Calculated properties

According to vdW-DF-cx, PbIn2Se2Te2 (space group I-4m2) has an atomic volume of 31 Å³ per atom.
At the rev-vdW-DF2 level, SnSbF5 (space group P1) shows an atomic volume of 16 Å³ per atom.
According to PBEsol, stannite Cu2HgSnSe4 (-2% equibiaxial strain in (001)) has an atomic volume of 24 Å³ per atom. In experiments on unstrained Cu2HgSnSe4 (I-42m), the volume is 24.25 Å³/atom (diffraction).
According to PBEsol, LaCoGeN (space group P4/nmm) has an atomic volume of 16 Å³ per atom.
At the rev-vdW-DF2 level, ZnGa2SiO6 (space group P-6m2) (at 8 GPa) shows an atomic volume of 10 Å³ per atom.
At the PBEsol level, MgZnAsH (space group R-3m) shows an atomic volume of 15 Å³ per atom.
According to PBEsol, LuAgSSe (space group C2/m) has an atomic volume of 23 Å³ per atom.
At the HSE06 level, MgLa2ZrO6 (space group R-3) (+1.5% equibiaxial strain in (0001)) shows an atomic volume of 13 Å³ per atom.